Simulation summary

According to WC, Rb2GeBr2I2 (space group I4/mmm, No. 139) has a conduction-band effective mass of 0.16 m_e.

According to DFT-r2SCAN, GeS2 (space group I-42d, No. 122) (uniaxially strained by +1.5% along [001]) has an atomic volume of 24.2 Å³ per atom. Experiment gives unstrained GeS2 (I-42d) a volume of 22.88 Å³/atom (diffraction).